Computed values

* trigonal K<sub>3</sub>Ta<sub>2</sub>NbO<sub>9</sub> [P-3m1, #164]: MVS theoretical min. direct gap 2.733 eV
* rhombohedral HfSi<sub>5</sub>C<sub>6</sub> [R3, #146], +3% biaxial strain in the (0001) plane: evGW@r2SCAN theoretical min. direct gap 3.227 eV
* CsRbCd2P2 [P4mm]: HSE06 hybrid DFT theoretical min. direct gap 1.326 eV
* cubic ordered Mg<sub>0.75</sub>Zn<sub>0.25</sub>O [Pm-3m, #221], at 10 GPa: HSE06 hybrid DFT theoretical min. direct gap 5.790 eV
* tetragonal RuIn<sub>3</sub> [P4<sub>2</sub>/mnm, #136], +2.4% uniaxial strain along [110]: r2SCAN meta-GGA theoretical min. direct gap 0.622 eV
* 1T-HfS2 [P-3m1], -3% uniaxial strain along [11-20]: SOGGA11-X theoretical min. direct gap 4.390 eV
* tetragonal ordered Mg<sub>0.5</sub>Zn<sub>0.5</sub>O [I4<sub>1</sub>/amd, #141], -2.25% biaxial strain in the (001) plane, other dimensions held: DFT (PBEsol) theoretical min. direct gap 3.442 eV; vs observed: Mg0.5Zn0.5O (alloy, P63mc): band gap 4.5 eV (film)
* tetragonal AgGaS<sub>2</sub> [I-42d, #122], on the lattice of AgInS2: DFT (PBEsol) theoretical min. direct gap 0.544 eV; vs observed: unstrained AgGaS2 (I-42d): band gap 2.56 eV
* cubic ZnHfF<sub>6</sub> [Fm-3m, #225]: DD-r2SCANH theoretical min. direct gap 12.68 eV
* NaLaSe2 [R-3m]: PBE0@PBE theoretical min. direct gap 4.243 eV
* Rb2ZrCl2Br4 [C2/m], -2% uniaxial strain along [010]: TASK theoretical min. direct gap 3.854 eV
* tetragonal SiC [P4<sub>2</sub>/mnm, #136], -2% uniaxial strain along [100]: HSE06 hybrid DFT theoretical min. direct gap 3.678 eV; vs observed: unstrained SiC (3C, F-43m): smallest direct gap 6.0 eV (298 K)
* trigonal In<sub>2</sub>Ga<sub>2</sub>S<sub>3</sub>Se [P3m1, #156], at 4.5 GPa: r2SCAN50 theoretical min. direct gap 4.395 eV
* Ga4Te3Se [P3m1], +2.25% shear strain between [0001] and [11-20]: GLLB-SC theoretical min. direct gap 0.993 eV
* Al2WO6 [P-31m]: HSE06 hybrid DFT theoretical min. direct gap 4.273 eV
* YIn2AlN4 [I-4], on the lattice of ScIn2AlN4: mTASK theoretical min. direct gap 2.978 eV
* Li3SbSe3S [Cm]: GW (G0W0@HSE06) theoretical min. direct gap 3.579 eV
* Hg3AsClI2 [Pm, monoclinic]: r2SCAN+SOC theoretical min. direct gap 0.648 eV
* Rb2RuO2Cl4 [I4/mmm], on the lattice of Cs2RuO2Cl4: DFT (PBEsol) theoretical min. direct gap 1.363 eV
* orthorhombic N<sub>2</sub>O [Pnma, #62], at 2 GPa: HSE06+D3 theoretical min. direct gap 7.564 eV
* monoclinic K<sub>2</sub>PbSTe [P2<sub>1</sub>/m, #11], +2.4% shear strain between [100] and [010]: HSE06 hybrid DFT theoretical min. direct gap 1.911 eV
* BeHg4S5 [I-4]: HSE06 hybrid DFT theoretical min. direct gap 1.189 eV
* monoclinic Na<sub>2</sub>CdSiS<sub>3</sub>Te [Cm, #8]: HSE06 hybrid DFT theoretical min. direct gap 2.628 eV
* orthorhombic Cd<sub>3</sub>S<sub>2</sub>Se [Imm2, #44]: HSE06 hybrid DFT theoretical min. direct gap 1.807 eV